Computed values

r²SCAN run on cubic perovskite LaNiO3 finished: density = 7.403 g cm⁻³, mean NN distance = 2.060 Å, cell length a = 3.805 Å, average of the 12 shortest interatomic distances from the La site = 2.691 Å [experimental value: LaNiO3 (rhombohedral, R-3c): density 7.219 g/cm³]
r²SCAN run on orthorhombic Hg2 S1 Sn2 Te3 (Pmmm, No. 47) finished: density = 7.724 g cm⁻³, mean NN distance = 2.955 Å, cell length a = 4.239 Å, unit-cell edge length b = 6.243 Å, lattice parameter c = 8.558 Å, average of the 6 shortest interatomic distances from the Hg site = 3.049 Å
MACE-MPA-0 (machine-learned potential) run on trigonal Na2 O2 Sr1 (P-3m1, No. 164) finished: heat of formation = -1.91 eV/atom
HSE run on orthorhombic Al5 As6 Ga1 (Pmm2, No. 25), under an applied pressure of 1 GPa finished: theoretical lowest direct bandgap = 2.084 eV
GGA-PBEsol run on cubic O1 Sc2 Y6 (Fm-3m, No. 225) finished: heat of formation = -0.64 eV/atom
optB88-vdW run on ScNb2O6 (P-1) (remark: doubtful: it includes the strain energy of another functional's geometry) finished: energy difference ΔE with respect to the P21/c ordered configuration = 7.102 meV/atom
SevenNet-0 (machine-learned potential) run on rhombohedral Al1 Ga2 Ni4 Y1 (R-3m, No. 166) finished: bulk modulus B_0 = 114 GPa
GGA-PBEsol run on monoclinic Cd1 Hg3 Mg4 S2 Se6 (Cm, No. 8), +2% [010] uniaxial strain, lateral dimensions fixed (remark: doubtful: the gap is so narrow that the bands may be inverted) finished: electron effective mass m* = 0.05 m_0
r²SCAN0 run on rhombohedral Hg7 S2 Se2 Te3 (R3m, No. 160) finished: theoretical electronic band gap = 0.00 eV
AM05 run on YCr2Si2 (I4/mmm) finished: net spin moment = 0.00 μB/atom
GGA-PBEsol run on tetragonal Co8 Pt1 (I4/mmm, No. 139), using the Co8Ni cell parameters finished: v_t (polycrystal) = 3.445 km/s, Debye temperature (elastic) = 525.0 K
B3LYP run on orthorhombic Cd1 Hg2 S2 Se1 (Cmc21, No. 36), under an applied pressure of 3 GPa finished: theoretical lowest direct bandgap = 1.209 eV
GGA-PBEsol run on orthorhombic Co1 Ni1 Pd1 (Imm2, No. 44), +1.6% (001) biaxial strain finished: orbital magnetic moment of the most magnetic element = 0.087 μ_B, energy relative to the unstrained structure = 6.561 meV/atom, direction-averaged in-plane stress σ_ip (positive for tension) = 5.449 GPa
GGA-PBEsol run on cubic Mn3 Si1 (Pm-3n, No. 223), under an applied pressure of 6 GPa finished: atomic volume = 10.4 Å3/atom [experimental value: Mn3 Si1 (Fm-3m) at ambient pressure: volume 11.67 Å³/atom (diffraction)]
vdW-DF-cx run on FeBiO4 (I41/a) finished: theoretical electronic band gap = 0.00 eV
r²SCAN run on Ti2CdI4 (C2/m), +0.8% biaxial strain in the (001) plane finished: energy relative to the unstrained structure = 0.265 meV/atom, direction-averaged in-plane stress σ_ip (positive for tension) = 0.270 GPa
PBE0 run on monoclinic Mg3 S3 Te1 Zn1 (Pm, No. 6) finished: optical absorption threshold at 10 per micron = 4.735 eV, reflectance (589 nm) = 13.52 %, refractive index n (λ = 589 nm) = 2.163, extinction coefficient at 589 nm = 0.000, refractive index n (λ = 193 nm) = 2.769, extinction coefficient at 193 nm = 1.196
GGA-PBEsol run on rhombohedral Ca1 Cr1 F6 (R-3m, No. 166), using the SrCrF6 cell parameters finished: net spin moment = 0.25 μB/atom
WC run on tetragonal Cl5 Cs2 Tl1 (I4mm, No. 107), +1.5% strain applied along the [110] axis finished: directionally averaged hole effective mass (harmonic mean) = 2.510 m_0
r²SCAN+SOC run on monoclinic O7 Y5 (C2/m, No. 12), +4.5% [010] uniaxial strain, lateral dimensions fixed finished: density of states within about 0.4 eV of the Fermi energy = 0.168 states/eV per atom
r²SCAN+rVV10 run on rhombohedral Ba2 Bi1 Nb1 O6 (R3, No. 146) finished: theoretical electronic band gap = 3.20 eV [experimental value: Ba2 Bi1 Nb1 O6 (double perovskite, R-3): band gap 2.8 eV (film, 300 K, UV-vis-NIR absorption)]
HSE run on tetragonal Al2 As3 Ga2 N1 (P-4m2, No. 115), +2.25% (001) biaxial strain finished: optical absorption threshold at 10 per micron = 2.106 eV, reflectance (589 nm) = 32.13 %, refractive index n (λ = 589 nm) = 3.551, extinction coefficient at 589 nm = 0.466, refractive index n (λ = 193 nm) = 1.887, extinction coefficient at 193 nm = 2.855
MACE-MPA-0 (machine-learned potential) run on hexagonal C2 Ga1 Ge1 Hf4 (P-6m2, No. 187) finished: heat of formation = -0.82 eV/atom
PET-OMat-S (machine-learned potential) run on orthorhombic Bi3 Co1 Mn1 (Cmmm, No. 65), +5.4% [001]/[010] shear strain finished: energy relative to the unstrained structure = 1.131 meV/atom, tangential stress = 0.316 GPa
GGA-PBEsol run on Mg3Pt2Cd2 (R-3m) finished: density of states within about 0.2 eV of the Fermi energy = 0.353 states/eV per atom, G_H = 19.97 GPa, Hill-averaged Young's modulus = 55.76 GPa, stiffness matrix element C11 = 145.2 GPa, stiffness matrix element C12 = 115.3 GPa, stiffness matrix element C13 = 52.04 GPa
r²SCAN run on tetragonal Ba4 Bi2 S1 (I4/mmm, No. 139) finished: theoretical lowest direct bandgap = 0.942 eV
BEEF-vdW run on trigonal F6 Ge1 Li1 Rb1 (P312, No. 149) finished: atomic volume = 16.5 Å3/atom
HSE run on orthorhombic B1 Ba1 F5 (Pmn21, No. 31) finished: theoretical electronic band gap = 10.04 eV
GGA-PBEsol run on cubic Ni3 Sn1 (Pm-3m, No. 221), using the Ni3Fe cell parameters finished: bulk modulus B_0 = 389 GPa
r²SCAN run on Co4Rh5Zn (P4/mmm) finished: density = 10.51 g cm⁻³, mean NN distance = 2.571 Å, cell length a = 2.742 Å, lattice parameter c = 17.15 Å, average of the 8 shortest interatomic distances from the Co site = 2.578 Å
PET-OMat-S (machine-learned potential) run on BaSr2Hg4 (Immm), -3% biaxial strain in the (001) plane finished: atomic volume = 33.6 Å3/atom
r²SCAN run on tetragonal Cr2 Pt9 Ti1 (P4/mmm, No. 123) finished: atomic volume = 14.9 Å3/atom